DFT results

| Formula | Space group | Case | Method | Result | experiment |
|---|---|---|---|---|---|
| diamond-cubic Ge | - | - | HSE06 | elastic tensor component C33 128 GPa; elastic tensor component C44 68.8 GPa; elastic tensor component C66 68.8 GPa | C44 = 67.3 GPa (diamond structure, elastic wave velocity) |
| K2Mn(SO4)2·2H2O | P-1 | - | PBEsol | theoretical band gap 2.43 eV | - |
| BaV2O6·H2O | P212121 | geometry optimized with r2SCAN | HLE17 | theoretical E_g^dir 3.24 eV | - |
| CdP4 | P21/c | on the r2SCAN structure | evGW0 | theoretical band gap 1.11 eV | band gap = 1.0 eV (monoclinic) |
| pyrochlore Ti2Y2O7 | - | - | BLYP | elastic tensor component C33 322 GPa; elastic tensor component C44 87.5 GPa; elastic tensor component C66 87.5 GPa | C44 = 97.18 GPa (single crystal, resonant ultrasound spectroscopy) |
| YLiF4 | I41/a | - | LDA | orientation-averaged shear modulus G 33.6 GPa; orientation-averaged Young's modulus 90.4 GPa; orientation-averaged Poisson's ratio 0.344; elastic tensor component C11 135 GPa; elastic tensor component C12 65.7 GPa; elastic tensor component C13 74.6 GPa | shear modulus = 32 GPa, Young's modulus = 75 GPa (tetragonal, single crystal, 300 K), Poisson's ratio = 0.32, C11 = 121 GPa (tetragonal, single crystal, 298 K), C12 = 60.9 GPa (single crystal), C13 = 52.6 GPa (single crystal) |
| cubic CrN | - | - | PBE0 | compression modulus 278 GPa | bulk modulus = 257 GPa (powder, 300 K, synchrotron X-ray diffraction in a large-volume press) |
| hashemite (CrBaO4) | - | - | optB88-vdW | orientation-averaged shear modulus G 13.7 GPa; orientation-averaged Young's modulus 37.8 GPa; orientation-averaged Poisson's ratio 0.385; elastic tensor component C11 92.3 GPa; elastic tensor component C12 49.7 GPa; elastic tensor component C13 38.8 GPa | - |